First-principles data

According to PBE, the point defect Pd_Li in LiAgO (space group P-42m) (on 1 of 8 sublattice sites) (remark: doubtful: the moment doesn't fit the electron count, so bands are partly filled on this k-mesh) has a total spin moment m_s of the cell of 0.500 μB and a maximum local spin moment of 0.142 μB. At the r2SCAN level, Fe (space group Fm-3m) (remark: doubtful) shows a cell volume per atom of 9.9 Å³/atom. Experimentally, Fe (Im-3m) has a volume of 11.64 Å³/atom (10 K, diffraction). According to PBE, a (010) slab of TiNbSi4 (space group Amm2) (d_slab = 7.0 Å) has a density of states within about 0.2 eV of the Fermi energy of 0.484 states/eV per atom. At the PBE level, a (10-10) slab of MnNbAs2 (space group P-3m1) (d_slab = 6.2 Å) shows a density of states within about 0.2 eV of the Fermi energy of 0.582 states/eV per atom, a spin polarisation in the vicinity of the Fermi level of -20.81 % and a maximum local spin moment of 3.241 μB. According to PET-MAD-S 1.6 (machine-learned potential), Ge3Sn3P8 (space group P-6) has a formation energy of 0.08 eV atom⁻¹. At the PBE level, a (100) slab of Na5ClBr4 (space group I4/mmm) (d_slab = 8.4 Å) shows a surface energy of 0.25 J m-2. At the PBE level, KNaSbNbO6 (space group F-43m) (remark: doubtful: the cell and its end members may not have kept one structure) shows an alloy formation enthalpy from the Fm-3m parent compounds K2SbNbO6 and Na2SbNbO6 of 2.843 meV/atom. According to PBE, KNbO3 (space group R-3) has a formation energy of -2.56 eV atom⁻¹. In experiments on KNbO3 (orthorhombic perovskite, Amm2), the formation enthalpy is -1336 kJ/mol (powder, 298 K, oxide melt solution calorimetry with thermochemical cycle). According to r2SCAN, the neutral point defect Va_Sn in SnGeSb2Te5 (space group Cm) (36-atom supercell, elemental reference states) has a formation energy E_f of 1.15 eV. At the r2SCAN level, the point defect Se_I (next to 6 Na) in KNa3I4 (space group Pm-3m) (on 1 of 16 sublattice sites) shows a total spin moment m_s of the cell of 0.999 μB and a maximum local spin moment of 0.449 μB. According to LDA, the (100) surface of Ir2NiSi6 (space group Immm) (5.9 Å film) has a density of states within about 0.2 eV of the Fermi energy of 0.494 states/eV per atom. According to PBEsol, a neutral N interstitial in rock-salt ZrN (space group Fm-3m) (32-atom cell, N-rich) has a formation energy E_f of 2.99 eV.